Calculated properties

Within r²SCAN+rVV10, tetragonal BeCd4Se5 (space group I-4, No. 82) is found to have a volume of 25.6 Å³ per atom. Within r²SCANh, cubic Si3As4 (space group P-43m, No. 215) is found to have a volume of 21.5 Å³ per atom. Ti4C3N (space group R-3m) was studied in r²SCAN, where its volume equals 10.0 Å³ per atom. monoclinic Pd7Ca3Si4 (space group C2/m, No. 12) was studied in r²SCAN, where its volume equals 17.1 Å³ per atom. Within HSE, tetragonal ordered Mg0.8Cd0.2Te (space group I-4, No. 82) is found to have a volume of 34.0 Å³ per atom. orthorhombic Ag2S3 (space group Fdd2, No. 43) was studied in r²SCAN+rVV10, where its volume equals 22.3 Å³ per atom. Within HSE, tetragonal GaCu3S4 (space group I-42m, No. 121) is found to have a volume of 18.4 Å³ per atom. tetragonal Ta2Sr3O7 (space group I4/mmm, No. 139) was studied in r²SCAN, where its volume equals 13.9 Å³ per atom. Within r²SCAN+rVV10, orthorhombic InS is found to have a volume of 23.7 Å³ per atom. When it is measured, the volume is 23.29 Å³/atom (diffraction). Within r²SCAN, cubic Laves phase Ni2Yb is found to have a volume of 14.6 Å³ per atom. When it is measured, the volume is 14.91 Å³/atom (diffraction). Within r²SCAN, orthorhombic Cu3PSe2S2 (space group Pmn21, No. 31) is found to have a volume of 18.7 Å³ per atom. rhombohedral ZrLiS2 (space group R-3m, No. 166) was studied in r²SCAN+rVV10, where its volume equals 17.4 Å³ per atom. Within r²SCAN, hexagonal ZnSmGe (space group P63/mmc, No. 194) is found to have a volume of 21.1 Å³ per atom. Within r²SCAN+U, orthorhombic VTiCsF6 (space group Imma, No. 74) is found to have a volume of 16.5 Å³ per atom. orthorhombic Ta3NaN5 (space group Cmcm, No. 63) was studied in r²SCAN, where its volume equals 11.8 Å³ per atom. Experiment gives it a volume of 11.69 Å³/atom (diffraction). Within r²SCAN+rVV10, tetragonal AlSb2Te (space group P4/mmm, No. 123) is found to have a volume of 27.1 Å³ per atom. Within r²SCAN, hexagonal Rh6HoGe4 (space group P-6m2, No. 187) is found to have a volume of 15.3 Å³ per atom. orthorhombic Ga5Ge (space group Cmmm, No. 65) was studied in r²SCAN, where its volume equals 18.2 Å³ per atom. austinite CaZnAsO5H was studied in r²SCAN, where its volume equals 11.1 Å³ per atom. Measurements on CaZnAsO5H (P212121) find a volume of 11.19 Å³/atom (diffraction). Within r²SCAN, tetragonal GaAgTe2 (space group I-42d, No. 122) is found to have a volume of 30.7 Å³ per atom. In experiments on it, the volume is 29.51 Å³/atom (diffraction). orthorhombic LiSi2P3 (space group Cmc21, No. 36) was studied in r²SCAN+rVV10, where its volume equals 19.0 Å³ per atom. Within GGA-PBEsol, Li2SrAg2 (space group P4/mmm) is found to have a volume of 22.5 Å³ per atom. BiSbS3 (space group Pnma) was studied in HSE06+D3, where its volume equals 23.3 Å³ per atom. orthorhombic TcZr2 (space group Cmcm, No. 63) was studied in r²SCAN, where its volume equals 19.6 Å³ per atom.